Rb₂HgGeSe₄ (space group I4̄), (1 0 0) surface plane, slab thickness = 7.7 Å | mBEEF | ionization potential: 5.49 eV
ZrSe₂ (space group R3̄m), isolated sheet, 1L | vdW-DF-cx | ionization potential: 5.69 eV; vs experimental value: ZrSe2 (P-3m1): ionisation energy = 6.12 eV (single crystal, (001) face, photoemission)
Ag₂WSe₄ (space group I4̄2m), isolated sheet, number of layers: 2 | optB86b-vdW | ionization potential: 5.25 eV
Sn₂PtSe₆ (space group C2/m), isolated sheet, 1L | r2SCAN+rVV10 | ionization potential: 5.96 eV
MnTa₂F₁₂, neutral point defect v(F) (site 6 of 6) in a sheet, 30-site supercell | HSE06 | ionization potential: 6.53 eV
BeZnTe₂ (space group Pna2₁), (0 1 0) surface plane, slab thickness = 12.4 Å | PBEsol+U | ionization potential: 5.38 eV
CoI3 (space group R-3), sheet, 3 layers | HSE06 | ionization potential: 6.02 eV
AgGaP₂S₆ (space group C2), isolated sheet, number of layers: 2 | HSE06+D3 | ionization potential: 6.52 eV
Ba2V2O7 (space group C2/m), (110) surface, 6.2 Å film | HSE06 | ionization potential: 6.46 eV
ordered Cs₀.₅K₀.₅C (space group Pnma), (0 1 0) surface plane, slab thickness = 11.7 Å | HSE06 | ionization potential: 4.08 eV
ordered Rb₂Se₀.₅Te₀.₅ (space group R3̄m), (112̄0) surface plane, slab thickness = 8.7 Å | N12-SX | ionization potential: 3.71 eV
FePSe (space group P21/c), (001) surface, 10.6 Å film | r2SCAN+rVV10 | ionization potential: 5.29 eV
NiAs-type BaO (space group P63/mmc), (10-10) surface, 16.2 Å film | BLYP | ionization potential: 0.83 eV; vs experimental value: BaO (Fm-3m): ionisation energy = 5 eV (photoemission threshold)
InGa₃N₂As₂ (space group R3m), (112̄0) surface plane, slab thickness = 9.1 Å | HSE06 | ionization potential: 4.85 eV
PbSnSTe (space group Cm), (0 1 0) surface plane, slab thickness = 8.6 Å | LDA | ionization potential: 4.66 eV
InSiS3 (space group C2/m), sheet, 1 layer | r2SCAN+D3(BJ) | ionization potential: 6.25 eV
Tl₃AsSe₃ (space group R3m), (112̄0) surface plane, slab thickness = 9.8 Å | HSE06@PBE | ionization potential: 5.05 eV
MgSeO₃ (space group Pnma), (1 0 0) surface plane, slab thickness = 8.8 Å | TASK | ionization potential: 6.79 eV
La₂OS₂, (010) slab, approximately 8 Å thick, indexed in the unit cell of the ordered structure | r²SCAN | ionization potential: 4.94 eV
RbK2Bi (space group P-6m2), (11-20) surface, 6.2 Å film | PBEsol | ionization potential: 2.12 eV
LiAlO2 (space group I41/amd), (110) surface, 9.6 Å film | HSE06 | ionization potential: 6.73 eV
BiNbO4 (space group C2/c), (010) surface, 5.6 Å film | HISS+SOC | ionization potential: 9.16 eV
Ni₂Ge₃O₈ (space group C2/m), (1 0 0) surface plane, slab thickness = 4.7 Å | LDA | ionization potential: 5.78 eV
K₅H₃F₂ (space group C2/m), (0 1 0) surface plane, slab thickness = 5.8 Å | PBEsol+D3 | ionization potential: 3.15 eV